{"compound": "HfZr5AuSn", "space_group": "Pmm2, No. 25", "method": "PET-OMat-S (machine-learned potential)", "volume [Å³/atom]": 21.5}
{"compound": "cubic magnesium hexafluorozirconate", "method": "DFT-LDA", "volume [Å³/atom]": 15.3}
{"compound": "ordered Ti2CS0.5Se0.5", "space_group": "P-6m2, No. 187", "method": "r2SCAN meta-GGA", "volume [Å³/atom]": 12.9}
{"compound": "Nb5Ir", "space_group": "Cmmm, No. 65", "method": "r2SCAN meta-GGA", "volume [Å³/atom]": 17.2}
{"compound": "ZrNi2Si2", "space_group": "I4/mmm, No. 139", "system": "(001) biaxial strain, ε = -1.2%", "method": "DFT-LDA", "volume [Å³/atom]": 13.0, "measured": "unstrained ZrNi2Si2 (I4/mmm): volume = 13.61 Å³/atom (diffraction)"}
{"compound": "Sr4Ag3AuBi4", "space_group": "Cm", "method": "GGA-PBEsol", "volume [Å³/atom]": 28.3}
{"compound": "Ca4Pt", "space_group": "Pm-3m", "method": "vdW-DF3-opt2", "volume [Å³/atom]": 35.2}
{"compound": "TaAl5", "space_group": "P4/mmm, No. 123", "method": "HSEsol+SOC", "volume [Å³/atom]": 16.2}